Simulation summary

When bcc Fe is calculated with LDA, the elastic constant C12 is 205.8 GPa, the elastic constant C44 is 151.6 GPa, the largest spin moment on one atom is 2.038 μB, the Poisson's ratio (Hill average) is 0.303, the longitudinal speed of sound in a polycrystal is 6.847 km/s and the transverse speed of sound in a polycrystal is 3.638 km/s. As measured, Fe (Im-3m) has a C12 of 135.44 GPa (α, single crystal, 300 K, adiabatic), a C44 of 112 GPa (bcc, extrapolated to 0 K), an ordered moment of 2.18 μB (for Fe, spin moment, 3d plus 4s, neutron diffraction), a Poisson's ratio of 0.28 (α, 293 K), a longitudinal speed of sound of 5.85 km/s (293 K, isotropic solid) and a transverse speed of sound of 3.24 km/s (polycrystal, 295 K).
We ran PBE on Co [No. 225] (remark: doubtful) and found that its elastic constant C12 is 162.3 GPa. When Co (Fm-3m) is measured, the C12 is 160 GPa (298 K).